Calculated properties

We ran PET-OMAD-S (machine-learned potential) on CaAu$_{5}$ (#191) and found that its ΔH$_{f}$ is -0.40 eV per atom. We ran PBEsol on HfCo$_{2}$Ga (#225) (under uniaxial strain of -1% in the [111] direction) and found that its calculated energy gap is 0.00 eV. When TiAl3-type TaNi$_{3}$ (+1.2% (100) biaxial strain) is calculated with PET-OMat-S (machine-learned potential), the softest optical mode frequency at q = 0 (negative if unstable) is 151.5 cm^-1. We ran LDA on VMnAl$_{2}$ (#216) (remark: doubtful: the gap is so narrow that the bands may be inverted) and found that its harmonic mean of the directional hole effective masses is 0.520 mₑ. When BaSbO3 (R-3) (-0.75% biaxial strain in the (11-20) plane) is calculated with evGW@r2SCAN, the calculated direct band gap is 3.192 eV. When unstrained BaSbO3 (breathing-distorted cubic perovskite, Fm-3m) is measured, the smallest direct gap is 2.54 eV (powder, 300 K, diffuse reflectance spectroscopy). When ScInAl2N4 (R-3m) is calculated with r²SCAN, the ΔH$_{f}$ is -1.17 eV per atom. We ran r²SCAN on GdIr2Ga2 (I4/mmm) (+2% uniaxial strain along [001], other dimensions held) and found that its total magnetic moment per atom is 1.45 μ_B/atom. We ran PBEsol on Zr$_{3}$Te$_{2}$Se (#155) and found that its softest optical mode frequency at q = 0 (negative if unstable) is 112.5 cm^-1. We ran r²SCAN on Pb2HfTiO6 (R3) (remark: without LO-TO splitting) and found that its highest optical phonon frequency at Γ is 682 cm^-1. We ran M06-SX on BaCF (#12) and found that its calculated direct band gap is 4.910 eV. We ran r²SCAN on Tb$_{2}$B (#166) and found that its cell volume per atom is 25.1 Å3/atom. When Ga$_{2}$AlN$_{2}$P (#44) (+1.5% equibiaxial strain in (100), other strain components zero) is calculated with HSE06, the calculated energy gap is 0.85 eV. We ran MACE-MPA-0 (machine-learned potential) on GeS$_{2}$ (#141) and found that its softest optical mode frequency at q = 0 (negative if unstable) is -194.2 cm^-1. When WNbCSn (#164) is calculated with PBEsol, the cell volume per atom is 15.0 Å3/atom. We ran PBEsol on AuAsO$_{2}$ (#11) and found that its calculated direct band gap is 1.739 eV. When Na$_{2}$CdBr$_{4}$ (#65) is calculated with MACE-MPA-0 (machine-learned potential), the ΔH$_{f}$ is -1.43 eV per atom. When TiWPtCu (#47) is calculated with PBEsol, the ΔH$_{f}$ is -0.23 eV per atom. We ran LDA on GaAl$_{2}$As$_{2}$Sb (#44) (+1.2% (010) biaxial strain) and found that its cell volume per atom is 24.5 Å3/atom. When Ag2CuAsS4 (I-4) is calculated with revPBE0, the cell volume per atom is 21.8 Å3/atom. When CaAl2O4 (Fd-3m) is calculated with r2SCAN+D3(BJ), the harmonic mean of the directional hole effective masses is 2.749 mₑ. We ran PBEsol on BaYZn$_{3}$Ag (#9) and found that its cell volume per atom is 23.2 Å3/atom. We ran SevenNet-l3i5+D3(BJ) (machine-learned potential) on FeCuC$_{5}$N$_{6}$O (#107) (+2.4% (001) biaxial strain) (remark: doubtful: it relaxed to a cell whose proportions differ from the given one's by over 8%; without LO-TO splitting) and found that its highest optical phonon frequency at Γ is 2246 cm^-1. We ran r²SCAN on ScPb (#63) and found that its cell volume per atom is 25.2 Å3/atom. When TiAu5 (Cmmm) (at 5 GPa) is calculated with BLYP, the total magnetic moment per atom is 0.13 μ_B/atom. We ran PBEsol on BaCuO2 (Cmmm) and found that its electronic DOS in a window of about ±0.4 eV centered on the Fermi energy is 0.313 states/eV per atom and its ω$_{max}$(Γ) of the simulation cell is 439.6 cm^-1. We ran rVV10 on ZrTiSe2Te2 (P3m1) (+1% uniaxial strain along [11-20], other dimensions held) and found that its softest optical mode frequency at q = 0 (negative if unstable) is 23.11 cm^-1. We ran r2SCAN+D3(BJ) on Li3ClI2 (Imm2) (-1.5% biaxial strain in the (001) plane) and found that its calculated direct band gap is 4.819 eV. When NaKSeS (#156) is calculated with r²SCAN, the harmonic mean of the directional hole effective masses is 1.272 mₑ. We ran HSE06 on Au$_{3}$PS$_{4}$ (#215) and found that its softest optical mode frequency at q = 0 (negative if unstable) is -32.72 cm^-1. We ran HSE06 on YTa$_{2}$Ni$_{2}$ (#139) and found that its ΔH$_{f}$ is 0.01 eV per atom. When Cd$_{4}$SSe$_{2}$Te (#115) (at 6 GPa) is calculated with r²SCAN (remark: without LO-TO splitting), the highest optical phonon frequency at Γ is 297 cm^-1. When GaAlN$_{2}$ (#129) (+1.6% (001) biaxial strain) is calculated with r²SCAN, the lattice parameter along the a axis is 2.968 Å, the c-axis length is 8.174 Å, the mass density is 5.754 g/cm3, the nearest-neighbor distance averaged over all atoms is 2.008 Å, the shortest N nearest-neighbour distance is 1.975 Å and the distance from N to its farthest first-shell neighbor is 2.117 Å.